Simulation summary

compound; symmetry; system; theory; electron band mass [m₀]; experiment
wurtzite aluminum nitride; P63mc; -; DFT (PBEsol); 0.30; -
Al2ScN3; I-4m2; -; DFT (PBEsol); 0.45; -
cristobalite-type boron phosphate; I-4; under 1.5 GPa; DFT (PBEsol); 0.57; -
wurtzite ZnS; P63mc; -1% uniaxial strain along [0001]; DFT (PBEsol); 0.17; unstrained ZnS (P63mc): electron mass = 0.28 m_e (experimental value quoted from Madelung's 1992 compilation)
CsO (cesium peroxide); P63/mmc; -; DFT (PBE); 1.39; -
cubic rubidium selenide; -; -; PBEsol+D3+SOC; 0.31; -
BeMoO4 (beryllium molybdate); F-43m; -; DFT (PBEsol); 4.02; -
zinc-blende ZnTe; -; -1.5% biaxial strain parallel to (110); DFT (PBEsol); 0.09; unstrained ZnTe (F-43m): electron mass = 0.13 m_e
delafossite CuLaO2; -; -; DFT (PBEsol); 0.74; -
GaScY2N4; R-3m; -; DFT (PBEsol); 0.30; -
InScN2; P4/nmm; 2/2 superlattice; DFT (PBE); 0.31; -
chalcopyrite-type LiPN2; -; uniaxial ε_[100] = +2%, ε⊥ = 0; AM05; 0.46; -